formula & symmetry & system & theory & density of states within about 0.2 eV of the Fermi level [states/eV per atom] & mean Fermi velocity [10⁵ m/s] & spin polarisation near the Fermi level [%] & largest spin moment on one atom [μB] & energy relative to the unstrained cell [meV/atom] & mean in-plane stress, positive in tension [GPa] & lab value \\
\hline
L12 Ni$_{3}$Fe & Pm$\bar{3}$m & (001) in-plane biaxial strain of +2.4%, no out-of-plane cell relaxation & optB88-vdW & 0.833 & 2.638 & -63.37 & 2.886 & 16.22 & 9.075 & unstrained Ni3Fe (Pm-3m): ordered moment = 2.97 μB (for Fe, neutron diffraction) \\